formula; space group; system; theory; calculated electronic band gap [eV]; experiment
W3Se4Te2; P-3m1; -; r²SCAN-L; 0.00; -
InGa₂Te₂Se; Cm; +3% biaxial strain in the (001) plane, other dimensions held; HSE06+D3(BJ); 1.51; -
tellurium dioxide; C2; at 4.5 GPa; DD-r²SCANH; 4.23; TeO2 (α, P41212) at ambient pressure: optical gap = 3.75 eV
AlGa₃N₂P₂; P3m1; -; PBEsol; 0.00; -
Ba3Ta2O8; R-3m; -; LDA; 4.36; -
NaSbSe₂; R3̄m; -; r²SCAN50; 2.95; NaSbSe2 (Fm-3m): band gap = 1.3 eV (298 K, approximate)
Mg₂Al₂Te₄Se; P3̄m1; -; r²SCAN+rVV10; 1.19; -
Pt2AsTe; P-6m2; -; HISS; 0.00; -
ordered Na₀.₄K₀.₆Br; C2/m; on the lattice of Na2Tl3Br5; GAM; 3.71; -
TiMoPt₂Al₄; Pmmm; -; HSEsol; 0.00; -
barium monoferrite (BaFe₂S₄); -; -; GW (G0W0@r²SCAN); 2.60; -
CsK₂Rb₂F₅; C2/m; -2% uniaxial strain along [001]; revPBE0; 8.71; -
MgCu₂SiTe₃Se; Cm; -; r²SCAN+SOC; 0.92; -
RaPbSO₆; P312; -; LDA; 1.35; -
Sr₃Sc₂O₅S; P4/mmm; -; LDA; 3.28; -
ZrScRh₁₀; C2/m; -2.25% uniaxial strain along [100], other dimensions held; HISS; 0.00; -
Ru₂Cu₂Zn₃Cd; Fmmm; +1% biaxial strain in the (001) plane; AM05; 0.00; -
LiNbO3-type zinc metagermanate; R3c; +1.8% shear strain between [1-100] and [11-20]; HSE06; 3.66; -
TaMo₂Si₆; C222; -; HSE06; 0.00; -
RuSi; Pnma; -; WC; 0.00; RuSi (P213): band gap = 0.26 eV (electrical transport)
Cd₅ZnSSe₅; R3; -1% biaxial strain in the (0001) plane; r2SCAN; 1.27; -
Sb₃S₂; R3̄m; -; MGGAC; 0.00; -
CsKCd₂As₂; C2/m; -; HSE06; 0.44; -
YWN₃; R3c; -3% uniaxial strain along [11-20]; HSE06; 2.24; -